Simulation summary

HfTiO4 [I-4m2], at 15 GPa by PET-OMAD-S+D3(BJ) (machine-learned potential) -> atomic volume 12 Å³/atom
TiMoN2 [P-6m2] by optB88-vdW -> atomic volume 10 Å³/atom
GeSi2 [No. 44] by SevenNet-l3i5 (machine-learned potential) -> atomic volume 21 Å³/atom
ordered Cd0.5Zn0.5S [No. 156] by PET-OMAD-S+D3(BJ) (machine-learned potential) -> atomic volume 21 Å³/atom
AlYLa2O6 [No. 12] by LDA -> atomic volume 13 Å³/atom
CdZn3Se4 [Cm], at 12 GPa by PET-MAD-S 1.6 (machine-learned potential) -> atomic volume 21 Å³/atom
WAsBr [P-6m2], at 1.5 GPa by PBE+D3(BJ) -> atomic volume 19 Å³/atom
ZrVC2 [No. 123] by MACE-MPA-0 (machine-learned potential) -> atomic volume 11 Å³/atom
ordered GaSb0.5As1.5 [No. 44] by PET-MAD-S 1.6 (machine-learned potential) -> atomic volume 25 Å³/atom
AlZnScO4 [No. 160], ε_biax = +1% in the (0001) plane by MACE-MPA-0 (machine-learned potential) -> atomic volume 11 Å³/atom
ordered InP0.25As0.75 [No. 121] by PBE+D3(BJ) -> atomic volume 28 Å³/atom
Sn2InAu [No. 187] by WC -> atomic volume 25 Å³/atom
Ru2TiHfO8 [No. 10], ε_[100] = +1.2%, uniaxial by PET-OMAD-S (machine-learned potential) -> atomic volume 11 Å³/atom
HfNb2VC4 [R3m], +0.5% biaxial strain in the (0001) plane by rev-vdW-DF2 -> atomic volume 11 Å³/atom
Zn5S2Se2Te [No. 160] by Stillinger-Weber (force field) -> atomic volume 23 Å³/atom
hcp Os, ε_biax = +3% in the (11-20) plane by r²SCAN -> atomic volume 15 Å³/atom [measured: unstrained Os (P63/mmc): volume 13.98 Å³/atom (diffraction)]